YLuRu4Ge2Si2 in Amm2, no. 38; AM05; ΔHf: -0.75 eV per atom
VAu3 in P4/nmm; MS0 (remark: doubtful: it relaxed to a cell whose proportions differ from the given one's by over 8%); DOS within ~0.2 eV of EF: 0.817 states/eV per atom
Ca2InO3Cl in P4/nmm, no. 129; r2SCAN+D3(BJ); harmonic mean of the directional hole effective masses: 0.853 m₀
ScCu3Al2O6 in P-3m1, no. 164; HISS; calculated minimum direct band gap: 4.160 eV
potassium metaniobate in R-3, no. 148; AM05; atomic volume: 15.2 Å³ per atom; vs experiment: KNbO3 (P4mm): volume = 12.98 Å³/atom (diffraction)
GaAlAs2 in Pmn2_1, no. 31; HSE06 hybrid DFT; calculated minimum direct band gap: 1.843 eV
2H-elemental silicon, (0001) biaxial strain, ε = -0.75%; r2SCAN meta-GGA; atomic volume: 19.9 Å³ per atom; vs experiment: unstrained Si (Fd-3m): volume = 20.02 Å³/atom (diffraction)
Ti2Pt2GeSn in R3m; rev-vdW-DF2; ΔHf: -0.77 eV per atom
TiRh2Ge2 in I4/mmm, no. 139; HSE06 hybrid DFT; softest optical mode frequency at q = 0 (negative if unstable): 88.08 cm⁻¹
ZnAl6SnN8 in P-42m, no. 111; DFT (PBEsol); total (electronic + ionic) dielectric constant: 9.8
TiCu7 in Fm-3m, no. 225; HSE06 hybrid DFT; calculated band-gap energy: 0.00 eV
CsK2AsO4 in I-42m, no. 121; r2SCAN meta-GGA (remark: doubtful); harmonic mean of the directional hole effective masses: 3.635 m₀
Al5Ga3O12 in P1, no. 1; r2SCAN meta-GGA; total (electronic + ionic) dielectric constant: 13.5
Pb2Hg4Se3S3 in P1, no. 1, (001) biaxial strain, ε = +2%; GW (G0W0@HSE06); calculated minimum direct band gap: 2.390 eV
bismuth orthoniobate in C2/c, no. 15; r2SCAN meta-GGA; calculated minimum direct band gap: 3.041 eV; vs experiment: BiNbO4 (P-1): band gap = 3.36 eV (powder, diffuse reflectance)
Rb3SeO4F in P-43m, no. 215; SevenNet-0 (machine-learned potential); atomic volume: 22.1 Å³ per atom